DFT results

HfZrO4 [I-4m2], temperature: 300
functional: HSE06
phonon thermal conductivity along c at 300 K from Boltzmann transport calculations with the HSE06 hybrid functional: 5.58 W/m·K

Al10BeO16 [No. 160], temperature: 300, grain: 20
functional: HSE06
phonon thermal conductivity along c at 300 K from Boltzmann transport calculations with the HSE06 hybrid functional: 9.96 W/m·K

Mo2MgO7 [No. 14], temperature: 300
functional: HSE06
phonon thermal conductivity along c at 300 K from Boltzmann transport calculations with the HSE06 hybrid functional: 0.99 W/m·K

WScO4 [No. 12], temperature: 300
functional: HSE06
phonon thermal conductivity along c at 300 K from Boltzmann transport calculations with the HSE06 hybrid functional: 10.54 W/m·K

bixbyite Sc2O3, temperature: 300
functional: HSE06
phonon thermal conductivity along c at 300 K from Boltzmann transport calculations with the HSE06 hybrid functional: 14.22 W/m·K
experiment: thermal conductivity 16.5 W/(m K) (295 K)

Al2BeSiN4 [No. 121], temperature: 300
functional: HSE06
phonon thermal conductivity along c at 300 K from Boltzmann transport calculations with the HSE06 hybrid functional: 126.84 W/m·K

chalcopyrite ZnGeN2, temperature: 300
functional: HSE06
phonon thermal conductivity along c at 300 K from Boltzmann transport calculations with the HSE06 hybrid functional: 70.48 W/m·K
ΔκL/κL from natural to isotopically pure composition (HSE06, 300 K): 9.6 %

TiOS [No. 87], temperature: 300
functional: HSE06
phonon thermal conductivity along c at 300 K from Boltzmann transport calculations with the HSE06 hybrid functional: 4.96 W/m·K

Tm3O4F [No. 166], temperature: 300
functional: HSE06
phonon thermal conductivity along c at 300 K from Boltzmann transport calculations with the HSE06 hybrid functional: 2.01 W/m·K

Al4Si3O12 [No. 122], temperature: 300
functional: HSE06
phonon thermal conductivity along c at 300 K from Boltzmann transport calculations with the HSE06 hybrid functional: 15.68 W/m·K

LaRbSiO4 [No. 19], temperature: 300
functional: HSE06
phonon thermal conductivity along c at 300 K from Boltzmann transport calculations with the HSE06 hybrid functional: 1.45 W/m·K

SnZnN2 [No. 115], temperature: 300
functional: HSE06
phonon thermal conductivity along c at 300 K from Boltzmann transport calculations with the HSE06 hybrid functional: 50.71 W/m·K

GaCuGeSiAs4 [No. 82], temperature: 300
functional: HSE06
phonon thermal conductivity along c at 300 K from Boltzmann transport calculations with the HSE06 hybrid functional: 21.86 W/m·K

byströmite (MgSb2O6), temperature: 300
functional: HSE06
phonon thermal conductivity along c at 300 K from Boltzmann transport calculations with the HSE06 hybrid functional: 32.20 W/m·K

CoRh3O6 [R3], temperature: 300
functional: HSE06
phonon thermal conductivity along c at 300 K from Boltzmann transport calculations with the HSE06 hybrid functional: 67.62 W/m·K

SnGa2ZnN4 [No. 82], temperature: 300, grain: 20
functional: HSE06
phonon thermal conductivity along c at 300 K from Boltzmann transport calculations with the HSE06 hybrid functional: 66.67 W/m·K

Zn4Sn3O10 [Pmn21], temperature: 300
functional: HSE06
phonon thermal conductivity along c at 300 K from Boltzmann transport calculations with the HSE06 hybrid functional: 16.85 W/m·K

VTaCu4Li2S8 [No. 111], temperature: 300
functional: HSE06
phonon thermal conductivity along c at 300 K from Boltzmann transport calculations with the HSE06 hybrid functional: 1.69 W/m·K

zircon-type ZrSiO4, temperature: 300
functional: HSE06
phonon thermal conductivity along c at 300 K from Boltzmann transport calculations with the HSE06 hybrid functional: 23.76 W/m·K
experiment: thermal conductivity 4.8 W/(m K) (zircon, along c, 298 K)

CuAu-ordered AlGaN2, temperature: 300
functional: HSE06
phonon thermal conductivity along c at 300 K from Boltzmann transport calculations with the HSE06 hybrid functional: 122.83 W/m·K

MgZnF4 [Cmmm], temperature: 300
functional: HSE06
phonon thermal conductivity along c at 300 K from Boltzmann transport calculations with the HSE06 hybrid functional: 12.83 W/m·K

Ta2ZrHfO9 [No. 6], temperature: 300
functional: HSE06
phonon thermal conductivity along c at 300 K from Boltzmann transport calculations with the HSE06 hybrid functional: 11.23 W/m·K

AlAcO3 [No. 221], temperature: 300
functional: HSE06
phonon thermal conductivity along c at 300 K from Boltzmann transport calculations with the HSE06 hybrid functional: 15.09 W/m·K

AlAsO4 [No. 65], temperature: 300
functional: HSE06
phonon thermal conductivity along c at 300 K from Boltzmann transport calculations with the HSE06 hybrid functional: 70.18 W/m·K